Computed values

Calculations on tetragonal AgGaO$_{4}$Sr$_{2}$ (space group No. 123) with MACE-MPA-0 (machine-learned potential) yield a single-crystal elastic constant C44 of 14.68 GPa, a Poisson's ratio ν$_{H}$ in the Hill approximation of 0.333, a polycrystalline longitudinal sound velocity of 4.941 km s⁻¹, a S-wave velocity of the polycrystalline material of 2.474 km s⁻¹ and an elastic Debye temperature θ$_{D}$ of 328.3 K.

Calculations on trigonal HfSSe$_{3}$Sn (space group No. 156) with LDA yield a single-crystal elastic constant C44 of 15.14 GPa and a Poisson's ratio ν$_{H}$ in the Hill approximation of 0.251.

Calculations on half-Heusler HfPtGe (space group F-43m) with PW91 yield a single-crystal elastic constant C44 of 76.10 GPa, a Poisson's ratio ν$_{H}$ in the Hill approximation of 0.325, a polycrystalline longitudinal sound velocity of 4.287 km s⁻¹, a S-wave velocity of the polycrystalline material of 2.185 km s⁻¹ and an elastic Debye temperature θ$_{D}$ of 269.9 K.

With EAM (force field), we obtain for tetragonal FePd (space group No. 123) (cell parameters taken from NiFe) a single-crystal elastic constant C44 of 144.6 GPa, a Poisson's ratio ν$_{H}$ in the Hill approximation of 0.402, a polycrystalline longitudinal sound velocity of 5.964 km s⁻¹, a S-wave velocity of the polycrystalline material of 2.415 km s⁻¹ and an elastic Debye temperature θ$_{D}$ of 362.4 K.

With MACE-MPA-0+D3(BJ) (machine-learned potential), we obtain for AgBiAsI (space group R3m) a single-crystal elastic constant C44 of 7.93 GPa, a Poisson's ratio ν$_{H}$ in the Hill approximation of 0.398, a polycrystalline longitudinal sound velocity of 2.545 km s⁻¹, a S-wave velocity of the polycrystalline material of 1.046 km s⁻¹ and an elastic Debye temperature θ$_{D}$ of 116.5 K.

Calculations on CuAlOSe (space group R3m) with SevenNet-0 (machine-learned potential) (remark: doubtful: it relaxed to a cell whose proportions differ from the given one's by over 8%) yield a single-crystal elastic constant C44 of 1.53 GPa and a Poisson's ratio ν$_{H}$ in the Hill approximation of 0.448.

With MACE-MPA-0 (machine-learned potential), we obtain for trigonal HfMo$_{2}$N$_{3}$ (space group No. 164) a single-crystal elastic constant C44 of 145.0 GPa, a Poisson's ratio ν$_{H}$ in the Hill approximation of 0.299, a polycrystalline longitudinal sound velocity of 6.844 km s⁻¹, a S-wave velocity of the polycrystalline material of 3.661 km s⁻¹ and an elastic Debye temperature θ$_{D}$ of 551.0 K.

With PET-MAD-S 1.6 (machine-learned potential), we obtain for tetragonal Al$_{3}$As$_{2}$Sb (space group No. 119) a single-crystal elastic constant C44 of 46.61 GPa, a Poisson's ratio ν$_{H}$ in the Hill approximation of 0.258, a calculated Vickers hardness (empirical relation) of 5.318 GPa, a polycrystalline longitudinal sound velocity of 5.266 km s⁻¹, a S-wave velocity of the polycrystalline material of 3.006 km s⁻¹ and an elastic Debye temperature θ$_{D}$ of 340.0 K.

With LDA, we obtain for B2 rhodium aluminide a single-crystal elastic constant C44 of 124.0 GPa, a Poisson's ratio ν$_{H}$ in the Hill approximation of 0.302, a polycrystalline longitudinal sound velocity of 6.593 km s⁻¹, a S-wave velocity of the polycrystalline material of 3.514 km s⁻¹ and an elastic Debye temperature θ$_{D}$ of 499.1 K.

Calculations on tetragonal O$_{6}$Pb$_{2}$SnTi (space group No. 99) with MACE-MPA-0 (machine-learned potential) yield a single-crystal elastic constant C44 of 17.84 GPa, a Poisson's ratio ν$_{H}$ in the Hill approximation of 0.318, a polycrystalline longitudinal sound velocity of 3.935 km s⁻¹, a S-wave velocity of the polycrystalline material of 2.033 km s⁻¹ and an elastic Debye temperature θ$_{D}$ of 276.0 K.

Calculations on trigonal Al$_{2}$C$_{4}$Ti$_{3}$W$_{3}$ (space group No. 164) with PET-OMat-S (machine-learned potential) yield a single-crystal elastic constant C44 of 143.2 GPa.

With r²SCAN, we obtain for trigonal Si$_{3}$Sn (space group No. 156) a single-crystal elastic constant C44 of 41.21 GPa, a Poisson's ratio ν$_{H}$ in the Hill approximation of 0.224, a calculated Vickers hardness (empirical relation) of 7.829 GPa, a polycrystalline longitudinal sound velocity of 6.369 km s⁻¹, a S-wave velocity of the polycrystalline material of 3.799 km s⁻¹ and an elastic Debye temperature θ$_{D}$ of 437.4 K.

With PET-MAD-S 1.6 (machine-learned potential), we obtain for HfTi2N3 (space group I4/mmm) a single-crystal elastic constant C44 of 111.2 GPa, a Poisson's ratio ν$_{H}$ in the Hill approximation of 0.245, a polycrystalline longitudinal sound velocity of 7.183 km s⁻¹, a S-wave velocity of the polycrystalline material of 4.173 km s⁻¹ and an elastic Debye temperature θ$_{D}$ of 631.9 K.

As measured, Au (Fm-3m) has a C44 of 43.6 GPa (single crystal, 298 K), a Poisson's ratio of 0.44 (polycrystal, 295 K), a longitudinal speed of sound of 3.39 km/s, a transverse speed of sound of 1.2 km/s (approximate) and a Debye temperature of 165 K (fcc, 0 K, calorimetric). With r²SCAN, we obtain for Au (space group Fm-3m) a single-crystal elastic constant C44 of 26.72 GPa, a Poisson's ratio ν$_{H}$ in the Hill approximation of 0.442, a polycrystalline longitudinal sound velocity of 3.119 km s⁻¹, a S-wave velocity of the polycrystalline material of 1.006 km s⁻¹ and an elastic Debye temperature θ$_{D}$ of 131.2 K.

With PET-OMat-S (machine-learned potential), we obtain for trigonal C$_{3}$GeSi$_{3}$Sn (space group No. 156) a single-crystal elastic constant C44 of 50.86 GPa, a Poisson's ratio ν$_{H}$ in the Hill approximation of 0.277, a calculated Vickers hardness (empirical relation) of 10.14 GPa, a polycrystalline longitudinal sound velocity of 6.914 km s⁻¹, a S-wave velocity of the polycrystalline material of 3.841 km s⁻¹ and an elastic Debye temperature θ$_{D}$ of 525.8 K.

Calculations on trigonal Be$_{3}$CS (space group No. 156) with PET-MAD-S 1.6+D3(BJ) (machine-learned potential) (remark: doubtful: it relaxed to a cell whose proportions differ from the given one's by over 8%) yield a single-crystal elastic constant C44 of 24.97 GPa.

With PET-OMat-S (machine-learned potential), we obtain for CrIr3Si4 (space group R3) a single-crystal elastic constant C44 of 44.69 GPa.

With PET-OMat-S (machine-learned potential), we obtain for trigonal Ag$_{8}$AlCu$_{7}$ (space group No. 156) a single-crystal elastic constant C44 of 29.81 GPa, a Poisson's ratio ν$_{H}$ in the Hill approximation of 0.363, a polycrystalline longitudinal sound velocity of 4.005 km s⁻¹, a S-wave velocity of the polycrystalline material of 1.858 km s⁻¹ and an elastic Debye temperature θ$_{D}$ of 251.6 K.

In experiments on Pd (Fm-3m), the C44 is 71.73 GPa (single crystal, 300 K), the Poisson's ratio is 0.39 (polycrystal, 295 K), the longitudinal speed of sound is 4.68 km/s, the transverse speed of sound is 1932 m/s, or 1.932 km/s (polycrystal, 293 K) and the Debye temperature is 273 K. Calculations on cubic palladium (space group No. 225) with SCAN yield a single-crystal elastic constant C44 of 65.92 GPa, a Poisson's ratio ν$_{H}$ in the Hill approximation of 0.399, a polycrystalline longitudinal sound velocity of 4.639 km s⁻¹, a S-wave velocity of the polycrystalline material of 1.904 km s⁻¹ and an elastic Debye temperature θ$_{D}$ of 261.4 K.

Calculations on tetragonal Hf$_{2}$O$_{6}$PbSr (space group No. 123) with SevenNet-l3i5 (machine-learned potential) yield a single-crystal elastic constant C44 of 69.92 GPa, a Poisson's ratio ν$_{H}$ in the Hill approximation of 0.274, a polycrystalline longitudinal sound velocity of 5.686 km s⁻¹, a S-wave velocity of the polycrystalline material of 3.173 km s⁻¹ and an elastic Debye temperature θ$_{D}$ of 433.5 K.

Calculations on rhombohedral MgO$_{6}$Zn$_{5}$ (space group No. 146) with MACE-MPA-0 (machine-learned potential) yield a single-crystal elastic constant C44 of 36.47 GPa.

Calculations on rhombohedral C$_{2}$ErV (space group No. 166) with SevenNet-0 (machine-learned potential) yield a single-crystal elastic constant C44 of 82.39 GPa, a Poisson's ratio ν$_{H}$ in the Hill approximation of 0.309, a polycrystalline longitudinal sound velocity of 5.993 km s⁻¹, a S-wave velocity of the polycrystalline material of 3.148 km s⁻¹ and an elastic Debye temperature θ$_{D}$ of 460.6 K.

With PET-OMAD-S (machine-learned potential), we obtain for trigonal STeZn$_{2}$ (space group No. 156) a single-crystal elastic constant C44 of 19.85 GPa, a Poisson's ratio ν$_{H}$ in the Hill approximation of 0.306, a polycrystalline longitudinal sound velocity of 4.282 km s⁻¹, a S-wave velocity of the polycrystalline material of 2.264 km s⁻¹ and an elastic Debye temperature θ$_{D}$ of 263.0 K.

With r2SCAN+D3(BJ), we obtain for Li3Pb (space group Fm-3m) a single-crystal elastic constant C44 of 36.81 GPa and a Poisson's ratio ν$_{H}$ in the Hill approximation of 0.219.

Calculations on CeCo2Ga2 (space group I4/mmm) with PET-OMat-S (machine-learned potential) yield a single-crystal elastic constant C44 of 33.66 GPa.

With MACE-MPA-0 (machine-learned potential), we obtain for rhombohedral AsLi$_{2}$NbO$_{6}$ (space group No. 146) a single-crystal elastic constant C44 of 13.48 GPa, a Poisson's ratio ν$_{H}$ in the Hill approximation of 0.319, a polycrystalline longitudinal sound velocity of 5.206 km s⁻¹, a S-wave velocity of the polycrystalline material of 2.684 km s⁻¹ and an elastic Debye temperature θ$_{D}$ of 404.2 K.

With GGA-PBE, we obtain for cubic Ge$_{5}$N$_{8}$Si (space group No. 216) a single-crystal elastic constant C44 of 227.9 GPa, a Poisson's ratio ν$_{H}$ in the Hill approximation of 0.199, a calculated Vickers hardness (empirical relation) of 25.95 GPa, a polycrystalline longitudinal sound velocity of 8.723 km s⁻¹, a S-wave velocity of the polycrystalline material of 5.348 km s⁻¹ and an elastic Debye temperature θ$_{D}$ of 817.6 K.

With GFN1-xTB (tight binding), we obtain for tetragonal AsIn$_{6}$P$_{5}$ (space group No. 115) a single-crystal elastic constant C44 of 29.18 GPa.

With optB88-vdW, we obtain for ordered Ga$_{0.5}$Al$_{0.5}$Bi (space group P$\bar{4}$m2, No. 115) (using the GaAlSb$_2$ cell parameters) (remark: doubtful) a single-crystal elastic constant C44 of 22.53 GPa, a Poisson's ratio ν$_{H}$ in the Hill approximation of 0.363, a polycrystalline longitudinal sound velocity of 3.396 km s⁻¹, a S-wave velocity of the polycrystalline material of 1.574 km s⁻¹ and an elastic Debye temperature θ$_{D}$ of 169.3 K.

With SevenNet-l3i5+D3(BJ) (machine-learned potential), we obtain for rhombohedral As$_{4}$Ga$_{3}$In$_{2}$N (space group No. 160) a single-crystal elastic constant C44 of 17.87 GPa, a Poisson's ratio ν$_{H}$ in the Hill approximation of 0.333, a calculated Vickers hardness (empirical relation) of 3.355 GPa, a polycrystalline longitudinal sound velocity of 3.998 km s⁻¹, a S-wave velocity of the polycrystalline material of 1.999 km s⁻¹ and an elastic Debye temperature θ$_{D}$ of 236.6 K.

Calculations on rhombohedral AsIn$_{4}$NP$_{2}$ (space group No. 160) with SevenNet-l3i5 (machine-learned potential) yield a single-crystal elastic constant C44 of 25.26 GPa, a Poisson's ratio ν$_{H}$ in the Hill approximation of 0.303, a calculated Vickers hardness (empirical relation) of 4.157 GPa, a polycrystalline longitudinal sound velocity of 4.318 km s⁻¹, a S-wave velocity of the polycrystalline material of 2.295 km s⁻¹ and an elastic Debye temperature θ$_{D}$ of 263.9 K.

With GGA-PBEsol, we obtain for CaF2-type nickel disilicide a single-crystal elastic constant C44 of 76.15 GPa.